Simulation summary

In experiments on Ni3B (Pnma), the formation enthalpy is -88.9 kJ/mol, or -0.23 eV/atom (orthorhombic, 298 K). We ran vdW-DF3-opt2 on Ni₃B [Pnma, no. 62] and found that its formation energy is -0.26 eV per atom.
When BaTiO3 (P4mm) is measured, the formation enthalpy is -1659.8 kJ/mol (298 K). We ran vdW-DF3-opt2 on tetragonal BaTiO₃ [P4mm, no. 99] and found that its formation energy is -3.38 eV per atom.
In the lab, LiCoO2 (R-3m) shows a formation enthalpy of -678.1 kJ/mol (powder, 298 K, high-temperature oxide melt drop solution calorimetry). We ran LAK on O3-LiCoO₂ and found that its formation energy is -1.82 eV per atom.
We ran vdW-DF3-opt2 on CuSe₃Br [Pmna, no. 53] and found that its formation energy is -0.13 eV per atom.
Experimentally, CaC2 (I4/mmm) has a formation enthalpy of -62.7 kJ/mol (298 K). We ran GGA-PBE on CaC₂ [I4/mmm, no. 139] and found that its formation energy is 0.01 eV per atom.
When PbTaSe₂ [P6̄m2, no. 187] is calculated with PBE+D3, the formation energy is -0.67 eV per atom.
Experimentally, CaZn2 (Imma) has a formation enthalpy of -22.5 kcal/mol (298 K). We ran revPBE on CaZn₂ [Imma, no. 74] and found that its formation energy is -0.29 eV per atom.
Experiment gives Ni2TiIn (Fm-3m) a formation enthalpy of -0.2954 eV/atom (298 K, direct reaction calorimetry). When Ni₂TiIn [Fm3̄m, no. 225] is calculated with BEEF-vdW, the formation energy is -0.33 eV per atom.
We ran rev-vdW-DF2 on La2ZrS5 [Pnma] and found that its formation energy is -2.14 eV per atom.
When α-VIr is calculated with r²SCAN, the formation energy is -0.61 eV per atom.
When CaAl2 (Fd-3m) is measured, the formation enthalpy is -100 kJ/mol, or -0.346 eV/atom. We ran revPBE+D3 on C15 CaAl2 [Fd-3m] and found that its formation energy is -0.34 eV per atom.
When DyCuGe [P6₃mc, no. 186] is calculated with GGA-PBEsol, the formation energy is -0.73 eV per atom.
In the lab, Bi2WO6 (Pca21) shows a formation enthalpy of -1441 kJ/mol (oxide-melt solution calorimetry). We ran vdW-DF3-opt2 on gamma-Bi₂WO₆ and found that its formation energy is -1.88 eV per atom.
In experiments on VB2 (P6/mmm), the formation enthalpy is -203.76 kJ/mol, or -0.70394 eV/atom (298 K). We ran PET-OMat (a learned potential that was trained on PBE), at its own relaxed structure and not DFT's on AlB2-type VB₂ and found that its formation energy is -0.73 eV per atom.
In the lab, TaPd3 (I4/mmm) shows a formation enthalpy of -144.4 kJ/mol (direct synthesis calorimetry at 1473 K). When D022 TaPd3 [I4/mmm] is calculated with GGA-PBEsol, the formation energy is -0.53 eV per atom.
As measured, NaVO3 (C2/c) has a formation enthalpy of -1191.6 kJ/mol, or -2.47 eV/atom (monoclinic, 298 K). When α-NaVO₃ is calculated with GGA-PBE, the formation energy is -2.33 eV per atom.